[GFN1-xTB (tight binding)] Al1 In2 P3 [P1]: volume = 24.6 Å^3/atom
[PBEsol] rock-salt SrS [Fm-3m]: volume = 26.7 Å^3/atom; vs lab value: volume 27.27 Å³/atom (diffraction)
[PBEsol] Cd1 Mg4 O6 Zn1 [P1]: volume = 12.5 Å^3/atom
[PET-MAD-S 1.6 (machine-learned potential)] C1 Ge1 Si2 [Cm]: volume = 14.8 Å^3/atom
[SevenNet-l3i5 (machine-learned potential)] Ag2 Cd1 [Immm]: volume = 19.0 Å^3/atom
[r2SCAN] tin dioxide [P4₂/nmc]: volume = 11.4 Å^3/atom; vs lab value: SnO2 (P42/mnm): volume 11.92 Å³/atom (diffraction)
[SevenNet-0 (machine-learned potential)] Ce2 Cu5 Ni5 [Amm2]: volume = 14.3 Å^3/atom
[PBEsol] galena (PbS) [Fm-3m]: volume = 25.7 Å^3/atom; vs lab value: volume 26.06 Å³/atom (250 K, diffraction)
[PET-OMat-S (machine-learned potential)] Hg4 S3 Se1 [Pmm2]: volume = 27.9 Å^3/atom
[r2SCAN+D3(BJ)] WMoS2Te2 [Cm]: volume = 22.1 Å^3/atom
[PBEsol] Al2 N3 Y1 [Cmc2₁]: volume = 12.4 Å^3/atom
[PET-OMat-S (machine-learned potential)] La1 Ru3 Sb1 Si1 [P6̄m2]: volume = 18.7 Å^3/atom
[PET-OMAD-S+D3(BJ) (machine-learned potential)] As1 Cl5 Mg4 [P6̄2m]: volume = 23.9 Å^3/atom
[PBEsol] Si2 Ti1 Zr1 [Pmc2₁]: volume = 16.0 Å^3/atom
[PBEsol] Y2AlSnSi2 [P-1]: volume = 20.5 Å^3/atom
[SevenNet-l3i5 (machine-learned potential)] germanium dioxide [P6₄22]: volume = 16.8 Å^3/atom; vs lab value: GeO2 (P42/mnm): volume 9.26 Å³/atom (diffraction)